DFT results

When GaN (P63mc) is measured, the shear modulus is 121 GPa (hexagonal, Voigt average of measured single-crystal stiffnesses), the Young's modulus is 294 GPa, the Poisson's ratio is 0.183 (298 K), the C11 is 390 GPa (single crystal, 300 K), the C12 is 145 GPa (wurtzite, single crystal, bulk) and the C13 is 103.7 GPa (wurtzite, 0 K, antenna-transmission acoustic resonance). Within GGA-PBEsol, GaN is found to have a shear modulus of a randomly oriented polycrystal of 107 GPa, an effective isotropic Young modulus Y of 271 GPa, an isotropic Poisson's ratio of 0.261, a C11 of 345 GPa, a C12 of 128 GPa and a C13 of 93.0 GPa.
When B2Zr (P6/mmm) is measured, the formation enthalpy is -78 kcal/mol (single crystal, 298.15 K). Within r2SCAN+D3, AlB2-type B2Zr is found to have a formation energy per atom of -1.1 eV atom⁻¹.
In experiments on CaO5SiTi (C2/c), the bulk modulus is 131.4 GPa (titanite A2/a, isothermal, high-pressure A2/a phase, fit to data above 3.6 GPa, K' fixed at 4, high-pressure X-ray diffraction). titanite (CaO5SiTi) (C2/c) was studied in optB88-vdW, where its bulk modulus equals 130 GPa.
In the lab, BrCs (Pm-3m) shows a bulk modulus of 16 GPa (cubic, polycrystal, 293 K). B2 BrCs was studied in GGA-PBEsol, where its bulk modulus equals 16 GPa.